| Compound | Space group | System | Method | Remark | Result | experimental value |
|---|---|---|---|---|---|---|
| omega-phase Ti | - | - | GFN1-xTB (tight binding) | - | volume 18.3 Å^3/atom | Ti (P63/mmc): volume = 17.64 Å³/atom (diffraction) |
| HgO | P3221 | - | PBE+D3(BJ) | - | heat of formation -0.33 eV atom⁻¹ | formation enthalpy = -90.5 kJ/mol (yellow, hexagonal) |
| O5 Sb1 Ta1 | No. 38 | - | GGA-PBE | - | volume 14.5 Å^3/atom | - |
| HfTiCl8 | P2 | - | r2SCAN meta-GGA | doubtful | harmonic average of the effective mass of holes over crystal directions 1.986 m_e | - |
| Co1 Cu1 | No. 12 | C2/m-type ordering | PET-OMat-S (machine-learned potential) | - | bulk elastic modulus 167 GPa | - |
| MnZnTe2 | R-3m | +2.4% uniaxial strain along [0001] | GGA-PBEsol | - | net magnetization 0.92 Bohr magnetons per atom | - |
| As1 F1 Li4 | No. 166 | - | PET-MAD-S 1.6 (machine-learned potential) | - | lowest optical phonon frequency at Γ (imaginary shown as negative) -219.6 1/cm | - |
| Cr2 Mo1 N4 Nb1 | No. 156 | - | PET-OMat-S (machine-learned potential) | - | volume 9.5 Å^3/atom | - |
| zinc-blende GaP | F-43m | - | r2SCAN meta-GGA | - | calculated lowest direct bandgap 2.280 eV | smallest direct gap = 2.9 eV (sphalerite) |
| S1 Se3 V1 W1 | No. 156 | - | PBE+D3(BJ) | - | volume 18.9 Å^3/atom | - |
| Al2 C2 Nb3 Ti1 | No. 164 | (0001)-plane biaxial strain: -1% | PET-OMAD-S (machine-learned potential) | - | energy relative to the unstrained structure 2.770 meV/atom; average in-plane stress (tensile positive) -3.193 GPa | - |
| Mn1 S1 | No. 119 | (001)-plane biaxial strain: -0.75% | GGA-PBE | - | out-of-plane strain ε_⊥ for the (001) orientation 1.037 % | - |
| Sb2 Se1 Te2 | No. 12 | (001)-plane biaxial strain: +0.5% | GGA-PBEsol | - | a 19.93 Å; lattice constant b 4.209 Å; c-axis lattice parameter 7.217 Å; theoretical density 6.406 g cm⁻³; average nearest-neighbor distance 2.892 Å; min. Te–1NN distance 2.980 Å | - |
| GaAlNAs | P3m1 | on the lattice of GaAlNP | GGA-PBE | - | density of states within about 0.2 eV of the Fermi energy 0.131 states/eV per atom | - |
| ordered In0.8Al0.2N | No. 139 | - | revPBE | - | lowest optical phonon frequency at Γ (imaginary shown as negative) -255.0 1/cm | - |
| Pt1 Te1 | No. 186 | - | GGA-PBEsol | - | heat of formation -0.03 eV atom⁻¹ | - |